DFT results

formula	space group	case	lab value	functional	remark	result
SnHfS2Se2	-	sheet	-	r2SCAN meta-GGA	doubtful	work function 6.13 eV
NaCl-type CsBr	-	-	CsBr (Pm-3m): formation enthalpy -394.8 kJ/mol, or -2.046 eV/atom (298 K)	WC	-	formation energy from the elements -1.91 eV per atom
γ-MoNi3	-	-	-	revTPSS	-	D(E) averaged from about 0.2 eV below to about 0.2 eV above E_F 0.774 states/eV per atom
α-LiAlO2	R-3m	+2.4% biaxial strain in the (0001) plane, other dimensions held	-	GGA-PBE	-	static dielectric constant 15.4
Fe2CoNi	P-6m2	-	-	EAM (force field)	-	softest optical mode frequency at q = 0 (negative if unstable) 78.74 cm⁻¹
ordered Ga0.4Al0.6Sb0.4As0.6	Cm	-	-	PET-OMat-S (machine-learned potential)	-	average volume per atom 26.0 Å³/atom
PbSi2Ge3	C222	+3% biaxial strain in the (010) plane	-	PET-OMAD-S (machine-learned potential)	-	strain energy E_s 10.70 meV per atom; mean in-plane stress σ_∥ (positive = tensile) 2.311 GPa
Al2AsBi	P3m1	on the lattice of Al2AsSb	-	DFT-LDA	-	compression modulus 68 GPa
FePtPdNi	Pmm2	-	-	EAM (force field)	-	average volume per atom 13.0 Å³/atom
LuNi5	P6/mmm	(11-20) plane strained biaxially by +2.4%, remaining dimensions unchanged	-	WC	-	D(E) averaged from about 0.2 eV below to about 0.2 eV above E_F 1.024 states/eV per atom; spin polarization ratio near the Fermi energy -34.16 %; maximum spin magnetic moment on a single atom 0.370 μ_B
AuCl	I41/amd	-	-	MACE-MPA-0 (machine-learned potential)	without LO-TO splitting	highest optical phonon frequency at Γ 339 cm⁻¹
CaBi2	Cmcm	-	a = 4.721, c = 4.619 Å (ZrSi2-type orthorhombic, 273 K, Cmcm setting, powder X-ray diffraction, on the paper's own axes)	r2SCAN meta-GGA	-	a 4.777 Å; lattice constant b 17.32 Å; unit-cell edge length c 4.530 Å; mass density 8.118 g/cm3; avg. NN distance r_NN 3.271 Å